With HSE06+D3, we obtain for ordered Sn0.5Ge0.5SSe in P1 a theoretical energy gap of 1.2 eV. With HSE06, we obtain for trigonal Li2ZrF6 a theoretical energy gap of 9.1 eV. With HISS, we obtain for the (11-20) surface of Li3CuCl4 in R3m (9.5 Å thick) a theoretical energy gap of 4.8 eV. With HISS, we obtain for the (110) surface of ZnV2O6 in Amm2 (7.4 Å thick) a theoretical energy gap of 4.4 eV. As measured, bulk ZnV2O6 (C2/m) has a band gap of 2.09 eV (powder, diffuse reflectance).